Simulation summary

Within DFT-PBEsol, tetragonal AlInSc3N5 (I4mm) is found to have a lattice constant a of 3.145 angstrom, a length of lattice vector c of 22.21 angstrom, a calculated density of 5.242 g cm⁻³, a mean NN distance of 2.128 angstrom and a shortest interatomic distance of 2.022 angstrom. Ta-site Ti in trigonal AlCrTaC (P-3m1) (x_Ti = 12.5%) was studied in DFT-r2SCAN, where its lattice constant a equals 2.976 angstrom, its length of lattice vector c equals 13.17 angstrom, its mean dopant–neighbour distance over the 3 closest atoms equals 2.104 angstrom and its per-atom volume change ΔV/V0 equals -0.412 %. Within DFT-PBE, tetragonal Ni2CoS4 (I4_1/amd) is found to have a lattice constant a of 6.638 angstrom and a length of lattice vector c of 9.388 angstrom. Zn-site Al in tetragonal ZnCdMg2O4 (P4mm) (site fraction 1/4) was studied in DFT-PBE, where its lattice constant a equals 3.056 angstrom, its length of lattice vector c equals 9.682 angstrom, its mean dopant–neighbour distance over the 5 closest atoms equals 1.917 angstrom and its per-atom volume change ΔV/V0 equals 2.462 %. Within DFT-PBEsol, O-site Cl (4-fold site) in orthorhombic SnSrO3 (Imma) (x_Cl = 8.33%) is found to have a lattice constant a of 6.008 angstrom, a lattice parameter b of 8.111 angstrom, a length of lattice vector c of 5.971 angstrom, a mean dopant–neighbour distance over the 2 closest atoms of 2.505 angstrom and a per-atom volume change ΔV/V0 of 9.203 %. orthorhombic ZrAs2 (Pnma) was studied in DFT (LDA), where its lattice constant a equals 6.730 angstrom, its lattice parameter b equals 3.647 angstrom and its length of lattice vector c equals 8.966 angstrom. Experiment gives ZrAs2 (Pnma) a = 6.801, b = 3.689, c = 9.027 Å (diffraction, on the paper's own axes). Se-site S (6-fold site) in triclinic Sb4Se3Te3 (P-1) (site fraction 1/9) was studied in PBE+D3(BJ), where its lattice constant a equals 4.143 angstrom, its lattice parameter b equals 7.170 angstrom, its length of lattice vector c equals 9.976 angstrom, its mean dopant–neighbour distance over the 6 closest atoms equals 2.950 angstrom and its per-atom volume change ΔV/V0 equals -0.681 %. Within DFT-r2SCAN, Mg-site Li in B2 ScMg (Pm-3m) (site fraction 1/16) is found to have a lattice constant a of 3.594 angstrom, a mean dopant–neighbour distance over the 8 closest atoms of 3.074 angstrom and a per-atom volume change ΔV/V0 of -0.347 %. hexagonal WN (P6_3mc) was studied in DFT-PBE, where its lattice constant a equals 2.918 angstrom, its length of lattice vector c equals 6.459 angstrom, its calculated density equals 13.79 g cm⁻³, its mean NN distance equals 2.005 angstrom and its shortest interatomic distance equals 2.005 angstrom. When WN (hexagonal, P-6m2) is measured, the density is 15940 kg/m³, or 15.94 g/cm³. Within DFT-PBEsol, an ultrathin sheet of Sn3PbO4 is found to have a lattice constant a of 5.404 angstrom and a distance between the outermost atomic planes of 2.450 angstrom. Within DFT-PBE, cuprite (Cu2O) is found to have a lattice constant a of 4.294 angstrom, a calculated density of 6.002 g cm⁻³, a mean NN distance of 1.859 angstrom and a shortest interatomic distance of 1.859 angstrom. Experimentally, it has a = 4.27 Å (cuprite) and a density of 6 g/cm³ (cubic). Within DFT-PBE, monoclinic Co3Se4 (C2/m) is found to have a lattice constant a of 11.84 angstrom, a lattice parameter b of 3.553 angstrom, a length of lattice vector c of 6.144 angstrom, a calculated density of 7.242 g cm⁻³, a mean NN distance of 2.380 angstrom and a lattice angle β of the conventional cell of 119.0 degrees. Experimentally, it has a = 12.1, b = 3.57, c = 6.18 Å (powder, diffraction, on the paper's own axes). Experimentally, Co3Se4 (bornhardtite, Fd-3m) has a density of 6.166 g/cm³ (calculated from X-ray cell). Fe2AsCl (P4mm) was studied in rev-vdW-DF2, where its lattice constant a equals 3.439 angstrom and its length of lattice vector c equals 6.002 angstrom. S substituting for P in zinc-blende GaP (F-43m) (1 in 16) was studied in DFT-PBE, where its lattice constant a equals 5.525 angstrom, its mean dopant–neighbour distance over the 4 closest atoms equals 2.478 angstrom and its per-atom volume change ΔV/V0 equals 1.091 %. Within PBE+D3(BJ), S-site Bi (next to 3 Mo) in hexagonal HfMoS4 (P-6m2) (x_Bi = 2.78%) is found to have a lattice constant a of 3.341 angstrom, a length of lattice vector c of 11.99 angstrom, a mean dopant–neighbour distance over the 3 closest atoms of 2.890 angstrom and a per-atom volume change ΔV/V0 of 0.708 %. Within DFT-PBE, trigonal YLaO3 (P3m1) is found to have a lattice constant a of 3.812 angstrom, a length of lattice vector c of 6.049 angstrom, a calculated density of 6.018 g cm⁻³, a mean NN distance of 2.329 angstrom and a shortest interatomic distance of 2.221 angstrom.